Calculations on HfZr2GeO8 [Cmm2, #35] (on the lattice of HfTi2GeO8) with LC-ωPBE yield a calculated VBM–CBM gap of 10.21 eV. With DFT-PBEsol, we obtain for Co4GeSi [P4/mmm, #123] (on the lattice of Pt4GeSi) (remark: without LO-TO splitting) an ω_max(Γ) of 286 cm⁻¹. With DFT-PBEsol, we obtain for LaTi2SnC [P4/mmm, #123] an E_form of -0.31 eV/atom. With mBJ, we obtain for ScBiV2O8 [I-4m2, #119] an electron band mass of 1.79 m0. With DFT-PBEsol, we obtain for Sn2Ge4SiC [Fmm2] (+2.4% uniaxial strain along [001]) (remark: without LO-TO splitting) an ω_max(Γ) of 542 cm⁻¹. With DFT-r2SCAN, we obtain for Al2InGa2As5 [Cm, #8] (+1.2% biaxial strain in the (010) plane) a min. optical phonon freq. at Γ (imag. as negative) of 57.47 cm⁻¹. In the lab, NaN3 (R-3m) shows a formation enthalpy of 21.7 kJ/mol (298.15 K). With DFT (LDA), we obtain for NaN3 [I4/mcm, #140] (remark: doubtful: it includes the strain energy of another functional's geometry) an E_form of -0.33 eV/atom. Measurements on ZnTe (sphalerite, F-43m) find a band gap of 2.25 eV (at Γ). Calculations on ZnTe [P6422, #181] with DFT (LDA) yield a calculated direct gap Eg,dir of 0.541 eV. With DFT-HSE06, we obtain for GaSbO4 [P2/c] an E_form of -1.62 eV/atom. With DFT-HSE06, we obtain for Ir2InSn [P4/mmm, #123] (remark: doubtful) a mean Fermi velocity ⟨vF⟩ of 10.81 10⁵ m/s. Calculations on Rh7Al [Fm-3m, #225] with rMS-RPBEl yield a cell volume per atom of 13.7 Å³ per atom. Calculations on Zn2SnSe4 [I-4, #82] with DFT-PBEsol yield a harmonic average of the effective mass of holes over crystal directions of 0.209 m0, a modulus of rigidity (Hill average) of 22.34 GPa, a polycrystalline Young's modulus (Hill) of 56.26 GPa, a c11 of 57.64 GPa and a c12 of 33.48 GPa. With DFT-r2SCAN, we obtain for W3Mo3Al2 [Pmm2, #25] a lattice parameter a of 4.924 Å, a b-axis length of 4.991 Å, a cell parameter along the c axis of 4.960 Å, a crystal density of 12.17 g/cm³ and an average nearest-neighbor distance ⟨dNN⟩ of 2.547 Å. When unstrained TiSi2 (Fddd) is measured, the volume is 14.14 Å³/atom (diffraction). Calculations on C54 TiSi2 (+1% biaxial strain in the (010) plane) with DFT (LDA) yield a cell volume per atom of 13.8 Å³ per atom. With r2SCAN+SOC, we obtain for HfZrIn [P4/nmm] an E_form of -0.20 eV/atom. With PBE0, we obtain for Li2O [Fm-3m] (+2.4% uniaxial strain along [110]) a calculated direct gap Eg,dir of 7.726 eV. Calculations on zinc-blende CdSe [F-43m] (+2.4% biaxial strain in the (110) plane, other dimensions held) with DFT-PBEsol yield a strain energy of 11.12 meV/atom and an average in-plane stress (tensile positive) of 2.535 GPa. Calculations on RbMgH2F [P4/mmm, #123] (+1.5% uniaxial strain along [110]) with SOGGA11 (remark: without LO-TO splitting) yield an ω_max(Γ) of 803 cm⁻¹. Calculations on BaBeSnO4 [Cm, #8] with r2SCAN+D3(BJ)-ATM yield a relative permittivity εr (electronic contribution, averaged over directions) of 3.225 and an isotropically averaged refractive index n(λ → ∞) of 1.796. Calculations on Mg2Si2P3Sb [C2, #5] (on the lattice of Mg2Si2P3As) with MS1 yield a calculated direct gap Eg,dir of 1.324 eV. Calculations on MgHgSn2As3P [P1, #1] (+2.25% biaxial strain in the (001) plane, other dimensions held) with PET-OMat-S (machine-learned potential) (remark: without LO-TO splitting) yield an ω_max(Γ) of 299 cm⁻¹. With r2SCAN+D3(BJ)-ATM, we obtain for Ti3TeO5 [P31m, #157] (remark: doubtful) an electron band mass of 2.38 m0. With DFT-HSE06, we obtain for TiV4W [F-43m, #216] (+2% biaxial strain in the (001) plane) (remark: doubtful: the cells may differ in a second way, such as a distortion that only some of them made, so their differences needn't come from the stated change) a density of states within about 0.2 eV of the Fermi energy of 0.591 states/eV per atom, a strain energy of -3.922 meV/atom and an average in-plane stress (tensile positive) of 2.343 GPa. Calculations on Ca4ClF3At4 [I-42m] with r2SCAN+D3(BJ)-ATM (remark: doubtful) yield a harmonic average of the effective mass of holes over crystal directions of 0.768 m0. Calculations on RuCuAl2 [P63mc, #186] with DFT-PBEsol yield a cell volume per atom of 14.2 Å³ per atom. With DFT-PBEsol, we obtain for CsBaIrH6 [F-43m, #216] a cell volume per atom of 15.7 Å³ per atom. With DFT-r2SCAN, we obtain for SrAg2S2 [I41/amd, #141] an electron band mass of 0.28 m0. Calculations on SrPb2Bi [P4/mmm] with WC (remark: doubtful) yield a mean Fermi velocity ⟨vF⟩ of 6.292 10⁵ m/s. With SevenNet-l3i5 (machine-learned potential), we obtain for YTaGa [P4/nmm, #129] a c44 of 10.90 GPa and a ν (Hill average) of 0.404. Calculations on MnIrBr6 [R-3, #148] with vdW-DF-cx yield a magnetization M of 0.00 μ_B/atom. Calculations on Ba2Cu3S5 [Cmmm, #65] (+2% biaxial strain in the (001) plane) with PET-MAD-S 1.6 (machine-learned potential) yield a min. optical phonon freq. at Γ (imag. as negative) of 38.50 cm⁻¹. With TM, we obtain for LaAuAs [P63/mmc, #194] a density of states within about 0.2 eV of the Fermi energy of 0.867 states/eV per atom.